Compound, Symmetry, System, measured, Method, Remark, Result
TlSnCl3, Pnma, -, -, r²SCAN+rVV10, -, formation energy from the elements -1.23 eV per atom
KSnCl3, Cmc2_1, -, -, r²SCAN, -, high-frequency dielectric constant ε∞ (r2SCAN) 3.39
BiZrF7, P21, -, -, r²SCAN, -, volume 16.4 Å^3/atom
"Si: silicon with 1 As added and 2 Si removed, structure 07a141", -, -, -, our DFT code (PBEsol), -, net change in energy since the start -0.68 eV
CeNH, R-3m, -, -, r²SCAN+rVV10, -, volume 13.7 Å^3/atom
CuI, R3m, Te dopant on an I site (Te_I), -, "the study of a defect (r²SCAN, against HSE06's band edges)", -, "energy of formation of the defect with the Fermi energy at the gap centre, in the growth limit that favours it 0.03 eV"
Sr2Pt, Pnma, -, -, r²SCAN, -, formation energy from the elements -0.68 eV per atom
NpPuAs2, R-3m, -, -, r²SCAN, -, density 9.91 g/cc; signed distance to the hull of all other phases (positive above) 6 meV atom⁻¹; cohesive energy (E_coh) 4.77 eV per atom
ZrVGe, P4/nmm, (111) facet, -, PBE, -, E_vac − EF 4.23 eV
Li2SrIr, R-3m, (01-15) facet, -, r²SCAN, -, surface formation energy 0.11 J/m²
CdTeO4, P2_1/c, -, -, r²SCAN+rVV10, -, signed distance to the hull of all other phases (positive above) -31 meV atom⁻¹
NaInSe2, R-3m, -, volume 23.79 Å³/atom (diffraction), r²SCAN+rVV10, -, volume 23.7 Å^3/atom
GaIn3Sb4 structure under an imposed strain of −2%, -, -, -, "golden rule with model ε(q) on k·p from HSE with spin-orbit coupling, exact exchange interpolated by composition", -, log₁₀ Cn (direct Auger) -26.75 cm⁶/s; log₁₀ of the direct h-h-e Auger–Meitner coefficient Cp -26.20 cm⁶/s
"4H-SiC crystal grown in hydrogen (10^−1 bar, 2050 °C, anion share 1) with Al incorporated at 10^18.4 cm⁻³ and then heat-treated at 2050 °C", -, -, -, HSE06 with charged-cell correction, "hydrogen from H2 or its compound with the anion, whichever gives it the lower chemical potential", acceptor depth 0.213 eV
delafossite AgInO2, R-3m, -, -, r²SCAN, -, high-frequency dielectric constant ε∞ (r2SCAN) 5.08
LaHfTa5Mo3, Cmcm, -, -, r²SCAN, -, volume 19.4 Å^3/atom
Li2Ac3Rh7, P63/mmc, -, -, r²SCAN, -, density 10.52 g/cc; cohesive energy (E_coh) 4.78 eV per atom; total DOS at the Fermi energy 0.69 per eV per atom
Ti3NiCu2, P4/mmm, -, -, r²SCAN, -, formation energy from the elements -0.16 eV per atom
"MoSe2:Nb (N_Nb = 10^20 cm⁻³, T_growth = 1100 °C, anion share = 0.65)", -, -, -, VASP (PBEsol with hybrid band edges), -, base-10 logarithm of the hole concentration per cm³ 19.07; log₁₀ solid solubility (cm⁻³) 20.77; chemical-potential supersaturation -0.573 eV
TiO(SeO4), P4/n, -, -, r²SCAN+rVV10, -, density 4.20 g/cc; signed distance to the hull of all other phases (positive above) 49 meV atom⁻¹; cohesive energy (E_coh) 4.89 eV per atom
corundum (Al2O3), -, -, "formation enthalpy -1669.8 kJ/mol, or -3.4613 eV/atom (α, 298 K)", r²SCAN+rVV10, -, formation energy from the elements -3.39 eV per atom
LiAlS2, P1, P dopant on a S site (P_S), -, "the study of a defect (r²SCAN, against HSE06's band edges)", -, "energy of formation of the defect with the Fermi energy at the gap centre, in the growth limit that favours it 0.62 eV"
NdVO4, P6_222, -, -, r²SCAN, 4f moments left out, total magnetic moment per atom 0.00 μB/atom
LiBa2Pt2, C2/c, (001) facet, -, r²SCAN, -, surface formation energy 0.62 J/m²
Rb2Cd2O3, P2_1/c, -, -, r²SCAN+rVV10, -, total magnetic moment per atom 0.00 μB/atom
ThZnSbN, P4/nmm, (102) facet, -, "PET-MAD (on structures that it relaxed, not DFT)", -, "dissociative adsorption barrier of gas-phase NH3 (MLIP, on MLIP-relaxed structures) 0.00 eV; energy barrier for NH3(ads) dissociation from a machine learning force field (MLFF), with structures optimised by the same model 0.62 eV"
LaLuAg2Pb2, P3m1, -, -, r²SCAN, -, volume 25.8 Å^3/atom
AcB3O6, C2/c, -, -, r²SCAN, -, formation energy from the elements -2.99 eV per atom
spinel CdAl2S4, -, -, -, r²SCAN, -, total magnetic moment per atom 0.00 μB/atom
HgS2O7, C2/c, -, -, HSE06+D3, -, total magnetic moment per atom 0.00 μB/atom
Nb2WTc, Fm-3m, (311) facet, -, r²SCAN+rVV10, -, surface formation energy 3.70 J/m²
HS-Si-Si(NH)-CH3 dimer configuration at ε = +1.5%, -, -, -, "VASP (PBE, half hole)", -, "ΔBE(Si 2p, right atom) 0.31 eV"